With GGA-PBE, we obtain for a Pb atom occupying an In lattice site (Pb_In) (site 3 of 3) in monoclinic ordered In0.75Ga0.25N in Pm (8.33% Pb substitution) a lattice constant a of 5.691 angstrom, a b lattice parameter of 3.491 angstrom, a c of 6.069 angstrom, a mean dopant-site bond length (CN = 4) of 2.239 angstrom and a ΔV_atom/V_atom of 1.418 %.
Measurements on Au2InGa2 (P63/mmc) find a = 4.21, c = 12.986 Å (single crystal, 293 K, single-crystal X-ray diffraction). With r2SCAN meta-GGA, we obtain for hexagonal Au2InGa2 in P6_3/mmc a lattice constant a of 4.234 angstrom and a c of 13.01 angstrom.
Calculations on an I atom occupying a Se lattice site (I_Se) (next to 3 Cd and 1 Mg) in trigonal ordered Mg0.5Cd0.5Se in P3m1 (1 of 18 replaced) with r2SCAN meta-GGA yield a lattice constant a of 4.316 angstrom, a c of 7.027 angstrom, a mean dopant-site bond length (CN = 4) of 3.007 angstrom and a ΔV_atom/V_atom of 2.794 %.
In the lab, AlCu (body-centered orthorhombic) shows a density of 5.13 g/cm³. With GGA-PBE, we obtain for AlCu in R-3m a lattice constant a of 2.789 angstrom, a c of 24.98 angstrom, a density of 5.361 g/cc, a mean nearest-neighbor separation of 2.566 angstrom and a shortest interatomic distance of 2.566 angstrom.
With GGA-PBE, we obtain for Mn substituting for Cr in CuAlCr4S8 in I-4m2 (1 in 8) a lattice constant a of 7.025 angstrom, a c of 9.924 angstrom, a mean dopant-site bond length (CN = 6) of 2.368 angstrom and a ΔV_atom/V_atom of -1.006 %.
With PBE+D3(BJ), we obtain for Br substituting for Se in Al2SeS in P-6m2 (1 in 8) a lattice constant a of 3.628 angstrom, a c of 16.06 angstrom, a mean dopant-site bond length (CN = 3) of 2.637 angstrom and a ΔV_atom/V_atom of -0.339 %.
Measurements on SnSe2 (P-3m1) find a = 3.83 Å (CdI2-type layered, single crystal, HRTEM) and a density of 6.01 g/cm³ (trigonal). With PBE+D3(BJ), we obtain for 1T-SnSe2 in P-3m1 a lattice constant a of 3.841 angstrom, a c of 6.005 angstrom, a density of 5.988 g/cc, a mean nearest-neighbor separation of 2.732 angstrom and a Se–neighbour distance averaged over the 3 closest atoms of 2.732 angstrom.
Calculations on a B atom occupying a Si lattice site (B_Si) (site 1 of 2) in 4H-silicon carbide (6.25% B substitution) with GGA-PBEsol yield a lattice constant a of 3.057 angstrom, a c of 10.00 angstrom, a mean dopant-site bond length (CN = 4) of 1.755 angstrom and a ΔV_atom/V_atom of -2.036 %.
Calculations on hexagonal VN (vanadium nitride) in P6_3/mmc with GGA-PBE yield a lattice constant a of 2.751 angstrom and a c of 10.59 angstrom.
Calculations on monoclinic ordered Ge0.4Sn0.6 in C2/m with GGA-PBEsol yield a lattice constant a of 7.597 angstrom, a b lattice parameter of 4.389 angstrom and a c of 18.25 angstrom.
Experiment gives SbOF (Pnma) a = 8.873, b = 4.099, c = 5.483 Å (diffraction, on the paper's own axes). With r2SCAN+D3(BJ), we obtain for L-antimony(III) oxyfluoride in Pnma a lattice constant a of 8.827 angstrom, a b lattice parameter of 4.065 angstrom and a c of 5.366 angstrom.
Calculations on orthorhombic TiSnTe4 in Imma with GGA-PBE yield a lattice constant a of 7.684 angstrom, a b lattice parameter of 8.410 angstrom, a c of 11.86 angstrom, a density of 5.867 g/cc, a mean nearest-neighbor separation of 2.825 angstrom and a shortest interatomic distance of 2.787 angstrom.
Calculations on an Au atom occupying a Pt lattice site (Au_Pt) (site 1 of 2) in tetragonal Co5Pt4Pd in P4/mmm (12.5% Au substitution) with GGA-PBEsol yield a lattice constant a of 2.655 angstrom, a c of 18.38 angstrom, a mean dopant-site bond length (CN = 12) of 2.659 angstrom and a ΔV_atom/V_atom of 0.721 %.
Calculations on chalcopyrite BeSiN2 in I-42d with r2SCAN meta-GGA yield a lattice constant a of 4.055 angstrom and a c of 8.121 angstrom.
Calculations on tetragonal Al3S4 in I4_1/amd with GGA-PBEsol yield a lattice constant a of 7.070 angstrom and a c of 9.992 angstrom.
Calculations on a Pt atom occupying an Ir lattice site (Pt_Ir) in cubic Mo3Ir in Pm-3n (12.5% Pt substitution) with r2SCAN meta-GGA yield a lattice constant a of 4.975 angstrom, a mean dopant-site bond length (CN = 12) of 2.793 angstrom and a ΔV_atom/V_atom of 0.088 %.
With GGA-PBE, we obtain for a Bi atom occupying a Sr lattice site (Bi_Sr) in cubic Sr2CoH6 in Fm-3m (1 of 8 replaced) a lattice constant a of 7.477 angstrom, a mean dopant-site bond length (CN = 12) of 2.703 angstrom and a ΔV_atom/V_atom of 1.682 %.
In experiments on ScAu2 (I4/mmm), a = 3.508, c = 8.725 Å (MoSi2 type). Calculations on tetragonal ScAu2 in I4/mmm with GGA-PBE yield a lattice constant a of 3.572 angstrom, a c of 8.836 angstrom, a density of 12.93 g/cc, a mean nearest-neighbor separation of 2.887 angstrom and a shortest interatomic distance of 2.878 angstrom.
With r2SCAN meta-GGA, we obtain for Cd substituting for In (next to 3 As and 3 P) in In3P2As in P-3m1 (8.33% Cd) a lattice constant a of 3.920 angstrom, a c of 9.672 angstrom, a mean dopant-site bond length (CN = 6) of 2.797 angstrom and a ΔV_atom/V_atom of -0.209 %.
With GGA-PBE, we obtain for Y substituting for Ca in CaMg4Hf in P-6m2 (16.7% Y) a lattice constant a of 5.958 angstrom, a c of 9.581 angstrom, a mean dopant-site bond length (CN = 16) of 3.497 angstrom and a ΔV_atom/V_atom of -0.475 %.
With GGA-PBEsol, we obtain for Al substituting for Ge (next to 2 Ge, 2 Ni and 4 Pd) in PdNiGeSi in Pm (1 in 8) a lattice constant a of 5.474 angstrom, a b lattice parameter of 3.363 angstrom, a c of 5.986 angstrom, a mean dopant-site bond length (CN = 8) of 2.569 angstrom and a ΔV_atom/V_atom of -0.248 %.
With rev-vdW-DF2, we obtain for monoclinic AsGaSe2Te in Cm a lattice constant a of 18.98 angstrom, a b lattice parameter of 3.861 angstrom, a c of 6.695 angstrom, a density of 5.866 g/cc, a mean nearest-neighbor separation of 2.655 angstrom and a ∠(a, c) of the conventional cell of 97.03 deg.
Calculations on Sb substituting for Cd in CdGeO3 ilmenite in R-3 (12.5% Sb) with r2SCAN meta-GGA yield a lattice constant a of 5.132 angstrom, a c of 15.48 angstrom, a mean dopant-site bond length (CN = 6) of 2.400 angstrom and a ΔV_atom/V_atom of 3.067 %.
With GGA-PBEsol, we obtain for Au substituting for Zn in Mg3ZnO4 in Cmmm (1 in 4) a lattice constant a of 5.961 angstrom, a b lattice parameter of 8.719 angstrom, a c of 2.993 angstrom, a mean dopant-site bond length (CN = 6) of 2.277 angstrom and a ΔV_atom/V_atom of 3.062 %.